DFT results

PBEsol predicts that Zr₆SiP₂ in P6̄2m (remark: without LO-TO splitting) has a highest zone-center phonon of 436 cm⁻¹. SevenNet-0 (machine-learned potential) gives Pb₂ZnSe₂Te in I4̄m2 (remark: without LO-TO splitting) a highest zone-center phonon of 154 cm⁻¹. LDA predicts that UAs in Fm3̄m has a density of states within about 0.2 eV of the Fermi level of 3.253 states/eV per atom, a mean Fermi velocity of 1.172 10⁵ m/s, a spin polarisation near the Fermi level of 68.19 %, a shear modulus (Hill average) of 45.50 GPa, a Young's modulus (Hill average) of 119.8 GPa and an elastic constant C11 of 315.6 GPa. r²SCAN predicts that ZnTiO₃ in Pnma has a bulk modulus of 216 GPa. r²SCAN gives Ag6Cu2Zn in Fmmm a bulk modulus of 113 GPa. PBEsol gives KNaPuCl6 in Cm (+3% biaxial strain in the (001) plane) a longest distance from K to its first shell of neighbours of 3.194 Å and a strain normal to the (001) plane of -2.364 %. r2SCAN+D3(BJ) predicts that C₅H₅BO₄ in P2₁/c (ε_biax = -1.2% in the (001) plane) has a lattice constant a of 3.568 Å, a lattice constant b of 14.01 Å, a lattice constant c of 11.29 Å, a density of 1.659 g/cm³, a mean distance to the nearest neighbour of 1.142 Å and a shortest distance from B to its first shell of neighbours of 1.353 Å. Experimentally, C5H5BO4 (P21/c) has a = 3.66, b = 14.252, c = 11.447 Å (100 K, on the paper's own axes). TASK predicts that NaLiZnS2 in P3m1 has an electron effective mass of 0.29 electron masses. PBEsol predicts that TiGeO₄ in Cm has a theoretical smallest direct gap of 2.777 eV. LAK gives ZrNi₂In₅ in I4/mmm (under biaxial strain of +1.5% in the (001) plane, other dimensions fixed) a density of states within about 0.2 eV of the Fermi level of 0.370 states/eV per atom. PET-OMat-S (machine-learned potential) predicts that Ni2GeSi in P4/nmm has a volume of 12.4 Å³ per atom. LDA predicts that Pd₅ZnBi in P4/mmm (remark: doubtful: it includes the strain energy of another functional's geometry) has a formation energy of -0.23 eV per atom. PBEsol gives TaRu in Cmcm a formation energy of -0.21 eV per atom. SOGGA gives BiTl₂FeO₆ in P1 (parallel spin configuration) a magnetic moment of 0.50 μB per atom. r2SCAN+D3(BJ) predicts that NbTe₂ in P6̄m2 (-2% axial strain in the [11̄00] direction) has a density of states within about 0.4 eV of the Fermi level of 0.745 states/eV per atom, an energy relative to the unstrained cell of 2.893 meV/atom and a uniaxial stress, positive in tension of -1.889 GPa. r2SCAN+D3(BJ) gives Sc₂BiSbS₆ in Cm an electron effective mass of 0.81 electron masses. r²SCAN gives NpCo₂ in Fd3̄m (ε_biax = +1.5% in the (001) plane) a magnetic moment of 0.66 μB per atom. PBEsol predicts that Rb4MoS4 in P-43m has a lattice constant a of 6.605 Å, a density of 3.261 g/cm³ and a mean distance to the nearest neighbour of 2.752 Å. SevenNet-0 (machine-learned potential) predicts that Cr3Cu in Cmmm has a bulk modulus of 182 GPa. HSE12 predicts that MgMnSe₂ in P4̄m2 has a hole mass (harmonic mean over directions) of 0.417 m_e and a largest spin moment on one atom of 4.526 μB. HSE06 gives Fe₉Al₂Ga in C2/c (remark: doubtful: the cells may be in different spin or electronic states, so their differences needn't come from the stated change) a density of states within about 0.4 eV of the Fermi level of 0.356 states/eV per atom, a spin polarisation near the Fermi level of -36.02 % and a largest spin moment on one atom of 2.939 μB. r²SCAN predicts that MgLa₂SiSe₆ in R3̄ has an electron effective mass of 0.57 electron masses. PET-OMat-S (machine-learned potential) predicts that V₂PdSi₂ in P4/mbm (ε_biax = -0.75% in the (001) plane) has a volume of 13.5 Å³ per atom. PBEsol gives Nb3CoNi2Si3 in P3m1 (+0.5% biaxial strain in the (0001) plane) (remark: doubtful: the average over energy may be far from the value at the Fermi level itself, and can even change the other way) a density of states within about 0.2 eV of the Fermi level of 0.503 states/eV per atom.